Computed values

Task: estimate the r2SCAN result for NiVBaP2 (I-4m2) ((110)-plane biaxial strain: +0.8%).
Answer: V/N 19.7 A^3/atom

Q: What does r2SCAN give for GaMnV (I4mm)?
A: The V/N is 12.5 A^3/atom.

Task: estimate the LDA result for ScYK2Te4 (P2/m).
Answer: V/N 31.5 A^3/atom

Task: estimate the r2SCAN result for YLa3O6 (Cm).
Answer: V/N 15.7 A^3/atom

Task: estimate the rVV10 result for InAsSb2Se2Te4 (Pm).
Answer: V/N 30.3 A^3/atom

Task: estimate the r2SCAN result for Cd4ZnGa (P4/mmm) (remark: doubtful: two programs disagree under PBEsol).
Answer: V/N 20.0 A^3/atom

Task: estimate the PBEsol result for CoMnEuP2 (I-4m2).
Answer: V/N 14.5 A^3/atom

Task: estimate the PBEsol result for TiTa2ZrSi2 (Cm).
Answer: V/N 16.3 A^3/atom

Task: estimate the r2SCAN+D3(BJ)-ATM result for VZrBr6 (P-31m) (P = 1.5 GPa).
Answer: V/N 27.9 A^3/atom

Q: What does LDA give for HfScO2 (P63/mmc)?
A: The V/N is 10.8 A^3/atom.

Task: estimate the r2SCAN result for Cs2Sb2STe3 (P1).
Answer: V/N 45.2 A^3/atom

Q: What does r2SCAN give for Pd2Pt4Mg2B (I4/mmm)?
A: The V/N is 14.6 A^3/atom.

Task: estimate the HSE06 result for PtCs2H2 (I4/mmm).
Answer: V/N 27.1 A^3/atom

Task: estimate the HSE06 result for Al4PdCu3Zr4 (P2/m).
Answer: V/N 16.6 A^3/atom

Measurements on MgS (Fm-3m) find a volume of 17.61 Å³/atom (diffraction).
Task: estimate the PBEsol result for MgS (F-43m).
Answer: V/N 22.5 A^3/atom

Q: What does LDA give for CuAgBa2 (R3m)?
A: The V/N is 33.6 A^3/atom.

Q: What does HSE06 give for ordered ZrIn0.5Al0.5 (P4/mmm) ((100)-plane biaxial strain: -0.5%)?
A: The V/N is 20.4 A^3/atom.

Q: What does LDA give for PbOsBe (I4mm)?
A: The V/N is 15.2 A^3/atom.

Q: What does HISS+SOC give for Cr5V3 (P4/mmm)?
A: The V/N is 11.7 A^3/atom.

Task: estimate the PBEsol result for BiScCsH (P3m1).
Answer: V/N 33.4 A^3/atom

Task: estimate the HISS result for Ti2NbZrGe2 (I4mm).
Answer: V/N 16.9 A^3/atom

Task: estimate the PET-OMAD-S (machine-learned potential) result for ScZrN2 (P4/mmm).
Answer: V/N 11.4 A^3/atom

Q: What does HSE06+D3(BJ) give for NSe2O (P-1) (P = 1 GPa)?
A: The V/N is 17.9 A^3/atom.

Experiment gives InCo2Fe (Fm-3m) a volume of 11.67 Å³/atom (diffraction).
Task: estimate the TM result for Heusler InCo2Fe.
Answer: V/N 12.8 A^3/atom